Simulation summary

Formula & Symmetry & System & Method & Remark & Result & observed \\
\hline
NbW2MoS8 & Pmm2 & - & rev-vdW-DF2 & - & ΔEf -1.0 eV per atom & - \\
Ni8GeSi7 & Cm & +0.8% biaxial strain in the (001) plane & PET-OMAD-S (machine-learned potential) & - & energy relative to the unstrained structure 0.954 meV atom⁻¹; average in-plane stress (tensile positive) 1.586 GPa & - \\
CuAu-ordered InGaP₂ & - & +1% biaxial strain in the (001) plane & revPBE & - & calculated lowest direct band-gap energy E_dir 0.807 eV & unstrained Ga0.5In0.5P (alloy, F-43m): band gap = 1.98 eV \\
Cu2 Ga1 In1 O4 & P3̄m1, #164 & +0.8% biaxial strain in the (10-10) plane & GGA-PBE & - & mean atomic volume 13 Å³/atom & - \\
L10 NiFe & P4/mmm, #123 & - & revPBE & - & D(E) averaged from about 0.2 eV below to about 0.2 eV above EF 0.639 states/eV per atom; Fermi velocity averaged over the Fermi surface 4.734 10⁵ m/s; spin polarisation near the Fermi level -49.69 %; maximum atom-resolved spin moment 2.712 Bohr magnetons & Fe0.5Ni0.5 (alloy, Fm-3m): ordered moment = 2.54 μB (single crystal, for Fe, 300 K, disordered, neutron scattering) \\
MgO & F-43m & - & PET-MAD-S 1.6 (machine-learned potential) & without LO-TO splitting & highest optical phonon frequency at Γ 512 cm-1 & MgO (rocksalt, Fm-3m): highest zone-centre phonon = 396.5 cm⁻¹ (single crystal, 295 K, infrared reflectance) \\
Cu1 K5 Se3 & P6̄2m, #189 & - & GGA-PBEsol & - & ΔEf -0.8 eV per atom & - \\
Al1 In1 & R3̄m, #166 & - & PET-MAD-S 1.6 (machine-learned potential) & - & mean atomic volume 21 Å³/atom & - \\
Pt2 Si1 & P6₃/mmc, #194 & at 10 GPa & LDA+SOC & - & D(E) averaged from about 0.2 eV below to about 0.2 eV above EF 0.424 states/eV per atom & - \\
N3 Nb1 Ta1 Zr1 & Imm2, #44 & -1.2% biaxial strain in the (001) plane & DFT-LDA & - & mean atomic volume 11 Å³/atom & - \\
cubic PbZrO₃ & - & - & GGA-PBE & - & ΔEf -2.4 eV per atom & - \\
LiMgIn2 & F-43m & at 6 GPa & GGA-PBEsol & - & D(E) averaged from about 0.2 eV below to about 0.2 eV above EF 0.461 states/eV per atom; Fermi velocity averaged over the Fermi surface 8.920 10⁵ m/s & - \\